Calculated properties

Formula & Symmetry & System & Method & Remark & Result & experiment \\
\hline
barium strontium tin telluride (BaSrSnTe$_3$) & C2/m, #12 & - & DFT-PBEsol & - & shear modulus (Hill average) 19.00 GPa; Young's modulus (Hill average) 48.31 GPa; highest zone-centre vibration of the computed cell 140.3 cm⁻¹; energy of mixing from Ba2SnTe3 and Sr2SnTe3 in the P-3m1 structure 3.039 meV/atom; Poisson's ratio (Hill average) 0.272; longitudinal speed of sound in a polycrystal 3.319 km/s & - \\
TeO2 & Fdd2 & at 15 GPa & PET-OMAD-S (machine-learned potential) & doubtful: it relaxed to a cell whose proportions differ from the given one's by over 8% & volume 12.3 Å³ per atom & TeO2 (P41212) at ambient pressure: volume 14.66 Å³/atom (diffraction) \\
lead zinc sulfide (PbZnS$_2$) & Pmn2$_1$, #31 & - & DFT-r2SCAN & - & volume 25.3 Å³ per atom & - \\
S1 Se1 Zr1 & P3m1, #156 & at p = 4.5 GPa & PBEsol on HSE06 bands + spin-orbit coupling & - & electron mobility at 300 K (mean over directions) 51.40 cm²/(V s); electron mobility at 300 K (in the basal plane) 61.20 cm²/(V s); electron mobility at 300 K (along c) 31.79 cm²/(V s); hole mobility at 300 K (mean over directions) 113.3 cm²/(V s); hole mobility at 300 K (in the basal plane) 74.98 cm²/(V s); hole mobility at 300 K (along c) 189.9 cm²/(V s) & - \\
iron chloride (FeCl$_4$) & Cmmm, #65 & - & DFT-HSE06 & - & net magnetic moment 0.00 μB per atom & - \\
Ba1 N1 Nb1 O2 & P4mm, #99 & - & DFT-PBEsol & doubtful & static dielectric constant 50.2 & - \\
CaLaNi & I4mm & - & DFT-PBEsol & - & density of states within about 0.2 eV of the Fermi level 1.135 states/eV per atom; shear modulus (Hill average) 15.31 GPa; Young's modulus (Hill average) 40.16 GPa; elastic constant C11 81.36 GPa; elastic constant C12 22.78 GPa; elastic constant C13 18.19 GPa & - \\
CaRhGeSi2 & I4mm & - & r2SCAN+SOC & - & density of states within about 0.2 eV of the Fermi level 0.358 states/eV per atom & - \\
rubidium gold iodide (Rb$_2$AuI) & P4/mmm, #123 & - & BEEF-vdW & without LO-TO splitting & highest zone-center phonon frequency 86 cm⁻¹ & - \\
Ba2HgO2Br2 & C2/m & -1.2% uniaxial strain along [001] & MN15-L & - & calculated smallest direct gap 4.385 eV & - \\
TiNbSnC & P-3m1 & - & DFT (LDA) & - & volume 14.7 Å³ per atom & - \\
Zr-Pd-Au compound Zr$_4$PdAu & Cmmm, #65 & - & DFT-r2SCAN & - & formation energy -0.48 eV per atom & - \\
Al3NP2 & P3m1 & - & DFT-PBEsol & - & lowest optical phonon at the zone centre (negative if imaginary) 87.20 cm⁻¹ & - \\
Al4 S3 Se3 & Cm, #8 & uniaxial strain ε = +1% along [001] & PET-OMAD-S+D3(BJ) (machine-learned potential) & - & volume 20.0 Å³ per atom & - \\
WAl & P63/mmc & on the lattice of TaAl & DFT-r2SCAN & - & resistivity times mean free path, ρλ (in the basal plane) 9.779 10⁻¹⁶ Ω m²; resistivity times mean free path, ρλ (along c) 6.877 10⁻¹⁶ Ω m² & - \\
tungsten telluride (W$_3$Te$_4$) & P6$_3$/m, #176 & uniaxial strain ε = -3% along [1-100] & DFT-PBEsol & - & volume 23.0 Å³ per atom & - \\